Computed values

compound, symmetry, case, functional, result, measured
Fr2SnI4, I4/mmm, "(100) surface, 6.1 Å film", hybrid DFT (HSE06), calculated lowest direct band-gap energy E_dir 2.214 eV, -
MgPtIn, -, "(100) film, about 14 Å thick, with Al for the outermost In", DFT (PBEsol), electron work function 3.87 eV, -
strontium indate (SrIn2O4), Fd-3m, -, DFT (PBEsol), calculated band gap Eg 1.85 eV, "SrIn2O4 (tunnel structure, Pnma): band gap = 3.6 eV"
magnesium boron nitride (Mg3BN3), P4/mmm, -, HISS, calculated lowest direct band-gap energy E_dir 2.180 eV, -
MgLa2Y, C2/m, "(100) surface, 5.2 Å film", DFT (r2SCAN), mean NN distance 3.317 Å; z_max − z_min of the slab's atomic positions 2.771 Å; closest atom–atom distance 3.250 Å, -
strontium metaantimonate (SrSb2O6), C2/m, -, hybrid DFT (HSE06), average electron effective mass 0.41 m_e, -
AlPtCaSr, R3m, -, WC, electronic density of states near the Fermi level (within about 0.4 eV) 0.752 states/eV per atom, -
orthorhombic-I HfO2, Pbca, "(010) surface, 10.0 Å film", hybrid DFT (HSE06), calculated lowest direct band-gap energy E_dir 5.450 eV, "bulk HfO2 (monoclinic, P21/c): smallest direct gap = 5.61 eV (powder, 300 K, diffuse reflectance)"